First-principles data

Pd3Al intermetallic [Immm] by GGA-PBEsol -> volume 14.3 Å³ per atom
Ru2ZnAl3 [Cmmm] by r²SCAN -> volume 13.5 Å³ per atom
magnesium zinc nitride (Mg2ZnN2) [I4/mmm], P = 16 GPa by GGA-PBEsol -> volume 10.6 Å³ per atom
LaPbSbO6 [P312], P = 5 GPa by GGA-PBEsol -> volume 14.3 Å³ per atom
Ti2RhPtZn2 intermetallic [P-6m2] by rev-vdW-DF2 -> volume 14.6 Å³ per atom
potassium aluminum phosphide (K3AlP2) [Ibam], +1.6% (001) biaxial strain by GGA-PBEsol -> volume 29.1 Å³ per atom [observed: unstrained K3AlP2 (P-1): volume = 29.67 Å³/atom (diffraction)]
Sr2AsBr [R-3m], +3.6% biaxial strain in the (0001) plane by r²SCAN -> volume 34.6 Å³ per atom
TiZrMoIr intermetallic [F-43m] by GGA-PBEsol -> volume 16.1 Å³ per atom
strontium cadmium oxide (SrCdO2) [Pnma] by SevenNet-0 (machine-learned potential) -> volume 15.8 Å³ per atom
zirconium nitride (Zr2N) [P4_2/mnm] by GGA-PBEsol -> volume 15.7 Å³ per atom
TaPd2Ga intermetallic [P4/mmm] by GGA-PBEsol -> volume 15.0 Å³ per atom
La2AuCuGe2 [P-6m2] by r²SCAN -> volume 23.1 Å³ per atom
SrRh2B2N [I4/mmm], P = 5 GPa by PET-OMat-S (machine-learned potential) -> volume 12.4 Å³ per atom
MgZn3S2Te2 [C2] by GGA-PBEsol -> volume 24.2 Å³ per atom
nickel zirconium fluoride (NiZrF6) [Fm-3m], -1.5% (001) biaxial strain by r²SCAN -> volume 15.6 Å³ per atom
ε-InSe [P-6m2] by PET-OMAD-S+D3(BJ) (machine-learned potential) -> volume 27.3 Å³ per atom